orthorhombic HfSn2GeO8 [Immm, No. 71] by PET-MAD-S 1.6+D3(BJ) (machine-learned potential) → average volume per atom 11.5 Å³/atom
hexagonal BaPt5 [P6/mmm, No. 191] by DFT-LDA → average volume per atom 18.5 Å³/atom
hexagonal NaAcTe2 [P63/mmc, No. 194] by PET-MAD-S 1.6 (machine-learned potential) → average volume per atom 37.2 Å³/atom
orthorhombic Si2CGe [Fmm2, No. 42], under uniaxial strain of -0.8% in the [001] direction by GGA-PBEsol → average volume per atom 16.2 Å³/atom
tetragonal Ga2AlP3 [I-4m2, No. 119], under 4.5 GPa pressure by PET-OMat-S+D3(BJ) (machine-learned potential) → average volume per atom 19.2 Å³/atom
tetragonal Cd3SnSe4 [I-42m, No. 121], under uniaxial strain of +2% in the [100] direction by GGA-PBEsol → average volume per atom 30.3 Å³/atom
rhombohedral Hg3ZnTe4 [R3m, No. 160] by HISS → average volume per atom 33.0 Å³/atom
orthorhombic BiPO4 [Cmcm, No. 63] by MACE-MPA-0 (machine-learned potential) → average volume per atom 13.8 Å³/atom; vs experiment: BiPO4 (P21/m): volume 13.44 Å³/atom (diffraction)
trigonal ZnCdSe2 [P3m1, No. 156], 1/1 superlattice by PET-OMAD-S+D3(BJ) (machine-learned potential) → average volume per atom 24.4 Å³/atom
orthorhombic Ba6SrCa2Zn3 [Cmm2, No. 35], biaxially strained by -1.5% in the (001) plane by r²SCAN → average volume per atom 43.3 Å³/atom
YTaSb [P4/nmm] by optB88-vdW → average volume per atom 23.2 Å³/atom
antiperovskite Sr3PbO [Pm-3m] by GGA-PBEsol → average volume per atom 26.8 Å³/atom; vs experiment: volume 27.32 Å³/atom (diffraction)
tetragonal LaYAgAl [P4mm, No. 99] by r²SCAN → average volume per atom 25.6 Å³/atom
triclinic Sr2MgAlIn2 [P1, No. 1] by vdW-DF3-opt2 → average volume per atom 28.3 Å³/atom
tetragonal Ba2HfZrO6 [P4/mmm, No. 123], biaxially strained by -2.4% in the (001) plane by PET-OMat-S (machine-learned potential) → average volume per atom 14.5 Å³/atom
monoclinic Cu2SnS3, under uniaxial strain of -0.5% in the [001] direction by MACE-MPA-0+D3(BJ) (machine-learned potential) → average volume per atom 19.4 Å³/atom; vs experiment: unstrained Cu2SnS3 (Cc): volume 20.06 Å³/atom (293 K, diffraction)
orthorhombic AgTlS [Pnma, No. 62] by PET-OMAD-S (machine-learned potential) → average volume per atom 22.8 Å³/atom
monoclinic Sr2CuI6 [C2/m, No. 12] by rVV10 → average volume per atom 36.4 Å³/atom
Mg3BN3 [P4/mmm], -1.5% biaxial strain in the (001) plane by DFT-LDA → average volume per atom 10.3 Å³/atom; vs experiment: unstrained Mg3BN3 (P63/mmc): volume 12.46 Å³/atom (diffraction)
tetragonal Sn2SeTe [P4/nmm, No. 129] by r²SCAN → average volume per atom 29.9 Å³/atom
monoclinic HfNbTi2C4 [P2/m, No. 10] by GGA-PBEsol → average volume per atom 10.8 Å³/atom
tetragonal SnGe7C2 [I-4m2, No. 119], biaxially strained by +2% in the (100) plane by GFN1-xTB (tight binding) → average volume per atom 20.3 Å³/atom
monoclinic AgPbBr2Cl [Pm, No. 6] by PET-MAD-S 1.6 (machine-learned potential) → average volume per atom 36.2 Å³/atom
Hf3Ge3N8 [R-3m] by r²SCAN → average volume per atom 11.7 Å³/atom